Calculated properties

Formula & Symmetry & Case & Method & Computed band gap [eV] & experimental value \\
\hline
WInO4 & P21/c & (001) surface, 8.0 Å film & HSE06 & 0.00 & - \\
Co4Pd & R-3m & (11-20) surface, 6.3 Å film & HSEsol & 0.00 & - \\
BiClTe & P6$_{3}$mc & sheet, 1L nanosheet & HSE06@PBE & 2.42 & BiClTe (P63mc): band gap 0.77 eV (an absorption edge that doping may raise slightly, at 5 K, by infrared transmission, on thin flakes) \\
In$_{5}$Ti$_{2}$Zr (100) surface & I4/mmm & film 4.3 angstroms in thickness & HSEsol & 0.00 & - \\
NiSbSn & Pmn2$_{1}$ & - & r2SCAN+rVV10 & 0.00 & - \\
Cl$_{6}$HgIr & C2 & sheet, 1L nanosheet & r2SCAN+D3(BJ) & 0.00 & - \\
I$_{2}$S$_{2}$Zr & P-1 & sheet, 3-layer & HSE06+D3 & 2.20 & - \\
Cu$_{9}$NiPt$_{2}$ (0001) surface & P-3m1 & film 6.3 angstroms in thickness & HSE06 & 0.00 & - \\
Pb$_{2}$Se$_{9}$Sn$_{3}$Sr & C2 & - & PBEsol & 0.00 & - \\
CaO$_{6}$Pd$_{2}$Sr & Amm2 & - & PBEsol & 0.59 & - \\
U2PN2 & P-3m1, no. 164 & - & HISS & 0.00 & - \\
GeLa$_{8}$P$_{4}$Se$_{2}$Si & P-1 & - & PBEsol & 0.00 & - \\